{"formula": "Zr₂Cd₅S₄Cl₁₀", "sg": "P2, #3", "xc": "HSE06+D3", "theoretical minimum vertical gap between the valence and conduction bands [eV]": 2.72, "density [g/cm3]": 3.74, "signed distance to the hull of all other phases (positive above) [meV per atom]": 20}
{"formula": "Cd₂LaSbO₆", "sg": "P2₁, #4", "xc": "r²SCAN", "theoretical minimum vertical gap between the valence and conduction bands [eV]": 2.28}
{"formula": "K3Sc2V3O12", "sg": "C2/c", "xc": "HSE", "theoretical minimum vertical gap between the valence and conduction bands [eV]": 5.03}
{"formula": "GaTeBr", "sg": "Pnnm, #58", "xc": "HSE", "theoretical minimum vertical gap between the valence and conduction bands [eV]": 2.93}
{"formula": "KNa2Cu3Sb2", "sg": "R-3m", "xc": "r²SCAN", "theoretical minimum vertical gap between the valence and conduction bands [eV]": 0.68}
{"formula": "V2O5", "sg": "Cmcm", "expt.": "V2O5 (Pmmn): smallest direct gap = 2.3 eV (powder, diffuse reflectance)", "xc": "HSE", "theoretical minimum vertical gap between the valence and conduction bands [eV]": 1.08}
{"formula": "GaCuBr₄", "sg": "P4̄2c, #112", "xc": "HSE", "theoretical minimum vertical gap between the valence and conduction bands [eV]": 3.34}
{"formula": "SrTl₄S₃", "sg": "I4/mcm, #140", "xc": "r2SCAN+rVV10", "theoretical minimum vertical gap between the valence and conduction bands [eV]": 0.86}
{"formula": "BiCs₃TeO₆", "sg": "R3m, #160", "xc": "HSE", "theoretical minimum vertical gap between the valence and conduction bands [eV]": 2.90, "density [g/cm3]": 5.86, "signed distance to the hull of all other phases (positive above) [meV per atom]": 178}
{"formula": "TaCoSr₄O₈", "sg": "Cmmm, #65", "xc": "r²SCAN", "theoretical minimum vertical gap between the valence and conduction bands [eV]": 1.74}
{"formula": "SrAg2GeSe4", "sg": "I222", "xc": "HSE", "theoretical minimum vertical gap between the valence and conduction bands [eV]": 0.84}
{"formula": "PbMgGeO4", "sg": "Pnma", "xc": "HSE", "theoretical minimum vertical gap between the valence and conduction bands [eV]": 4.20, "theoretical Eg^SOC [eV]": 3.91}
{"formula": "Sn₂BaO₃", "sg": "R3̄m, #166", "xc": "HSE", "theoretical minimum vertical gap between the valence and conduction bands [eV]": 1.25, "theoretical Eg^SOC [eV]": 1.16}
{"formula": "InTlSe₂", "sg": "R3̄m, #166", "expt.": "InTlSe2 (TlSe type, I4/mcm): smallest direct gap = 1.36 eV (single crystal, forbidden direct transition, extrapolated to zero pressure, optical absorption)", "xc": "r2SCAN+rVV10", "theoretical minimum vertical gap between the valence and conduction bands [eV]": 0.90}
{"formula": "ZnK₂OS", "sg": "Fmmm, #69", "xc": "r²SCAN", "theoretical minimum vertical gap between the valence and conduction bands [eV]": 2.06}
{"formula": "InTe", "sg": "C2/m, #12", "expt.": "InTe (tetragonal TlSe-type, I4/mcm): band gap = 0.4 eV (77 K, scanning tunnelling spectroscopy)", "xc": "HSE", "theoretical minimum vertical gap between the valence and conduction bands [eV]": 1.58}
{"formula": "Ta₂Si₂CN₄", "sg": "P6̄m2, #187", "xc": "r2SCAN+rVV10", "theoretical minimum vertical gap between the valence and conduction bands [eV]": 1.02}
{"formula": "Cu4Cd3WS8", "sg": "I-4m2", "xc": "HSE", "theoretical minimum vertical gap between the valence and conduction bands [eV]": 1.50}
{"formula": "Zn₂Hg₃Ca₂F₁₀", "sg": "P1̄, #2", "xc": "HSE", "theoretical minimum vertical gap between the valence and conduction bands [eV]": 3.34}
{"formula": "NiAs-type MgS", "xc": "HSE", "theoretical minimum vertical gap between the valence and conduction bands [eV]": 4.73}
{"formula": "LaSrBr₅", "sg": "P2₁/m, #11", "xc": "HSE", "theoretical minimum vertical gap between the valence and conduction bands [eV]": 4.09}
{"formula": "WTaO₅I", "sg": "Cm, #8", "xc": "HSE", "theoretical minimum vertical gap between the valence and conduction bands [eV]": 1.58}
{"formula": "SiCl₄", "sg": "I4₁/amd, #141", "xc": "r2SCAN+rVV10", "theoretical minimum vertical gap between the valence and conduction bands [eV]": 5.91}
{"formula": "LaAsTe", "sg": "Pnma", "xc": "HSE", "theoretical minimum vertical gap between the valence and conduction bands [eV]": 0.46, "theoretical Eg^SOC [eV]": 0.38}